DFT results

Ga5 In1 N6 (space group P31m) / PBEsol / calculated energy band gap: 1.37 eV
C1 Sc2 Se1 (space group R-3m), (11-20) slab, 5.3 Å thick film / PBE / electron affinity (EA): 3.61 eV
Ba2 O9 Sn1 Sr1 Zr2 (space group Cmmm), substitutional N impurity at the O site (N_O) (site 2 of 4), 1/18 substitution / PBE / length of lattice vector a: 5.949 Å / lattice constant b: 17.78 Å / c lattice constant: 4.200 Å / average distance from the impurity site to the 2 nearest atoms: 2.130 Å / change in cell volume per atom: 0.758 %
As1 Ga2 In1 P2 (space group Cc) / r2SCAN+rVV10 / alloy formation enthalpy from the Cc parent compounds Ga3AsP2 and In3AsP2: 16.33 meV per atom
ordered GaSe0.875S0.125, nanosheet / HSE06@PBE / calculated maximum gap around the Fermi energy: 2.962 eV / calculated electronic gap between occupied and empty levels: 2.962 eV
α-Ti (space group P63/mmc), (0001) surface, 6.9 Å film / CHGNet 0.3.0 (machine-learned potential) / surface energy γ: 0.64 J/m2 [expt.: Ti (P63/mmc): mean surface energy = 1.7 J/m²]
Ag1 Ge2 Mg1 Ni2 (space group Pmn21), (100) slab, 8.1 Å thick film / PBE / calculated energy band gap: 0.00 eV
indium nitride, (11-20) slab, 5.3 Å thick film / PBEsol / calculated energy band gap: 0.42 eV [expt.: bulk InN (P63mc): band gap = 0.7 eV (photoluminescence)]
Cs2SnI6 (space group Fm-3m), (111) surface, 20.9 Å film / LDA / E_vac − E_F: 5.81 eV
mercury sulfide, film, in (110) orientation,, ~10 Å thick / HSE06@PBE / calculated direct gap E_g,dir: 1.293 eV
delta′-NbN (space group P63/mmc), neutral N vacancy, 36-atom cell / r2SCAN / electronic DOS in a window of about ±0.4 eV centered on the Fermi energy: 0.250 states/eV per atom
Bi1 Sb5 Te9 (space group P1), neutral antisite Sb on the Te sublattice (Sb_Te) (site 9 of 9), 30-atom host supercell, chemical potentials taken from the elemental phases / r2SCAN+D3(BJ) / defect formation enthalpy ΔH_f: 0.86 eV
Ba3SrSi8 (space group C2/m), Ge substituting for Si (site 3 of 4), 1 in 24 / PBE+D3 / electronic DOS in a window of about ±0.4 eV centered on the Fermi energy: 0.322 states/eV per atom
chromium(II) fluoride (space group P21/c), (001) slab, 11.8 Å thick film / HSE06 / net spin moment: 1.33 μ_B/atom
C1 Ge1 Si14 (space group P3m1), neutral Si vacancy (V_Si) (site 2 of 14), 48-atom host supercell, chemical potentials taken from the elemental phases / PBEsol / defect formation enthalpy ΔH_f: 2.79 eV
C3 Ge1 (space group Imm2) / PBEsol / atomic volume: 8.6 A^3/atom
ordered W0.75Mo0.25STe0.25Se0.75 (space group Pm) / MACE-MPA-0+D3(BJ) (machine-learned potential) / Voigt–Reuss–Hill shear modulus: 37.46 GPa / VRH Young's modulus: 93.15 GPa / highest Γ-point phonon frequency of the simulation cell: 395.5 cm-1 / ν_H: 0.243
lanthanum monoselenide, film, in (001) orientation,, ~9 Å thick / PBE / electronic DOS in a window of about ±0.2 eV centered on the Fermi energy: 0.489 states/eV per atom
indium antimonide, (110) slab, 11.5 Å thick film / revPBE / ionization potential: 4.32 eV [expt.: ionisation energy = 4.77 eV (single crystal, (110) face, 300 K, p-type, 5e14 cm-3, photoelectric emission)]
bcc vanadium, (110) slab, 8.4 Å thick film / PET-OMAD-S (machine-learned potential) / surface energy γ: 2.44 J/m2 [expt.: V (bcc, Im-3m): mean surface energy = 2.5 J/m²]
ordered As2S1.5Se1.5 (space group Cm), nanosheet, 1-layer / PET-OMat-S+D3(BJ) (machine-learned potential) / heat of formation: -0.06 eV per atom
Al5 Ni1 Pt2 Ru2 (space group P4mm) / MACE-MPA-0 (machine-learned potential) / Voigt–Reuss–Hill shear modulus: 66.95 GPa / VRH Young's modulus: 179.9 GPa / C11: 249.7 GPa / C12: 149.3 GPa / C13: 171.7 GPa / C33: 243.7 GPa
Mn1 Zn3 (space group P63/mmc) / PBE / net spin moment: 0.79 μ_B/atom
Cu2CdSiSe4 (space group I-4), Mn substituting for Cu (site 2 of 2), 25% Mn / PBEsol / total spin moment m_s of the cell: 4.094 μ_B / largest single-site spin moment (m_max): 3.755 μ_B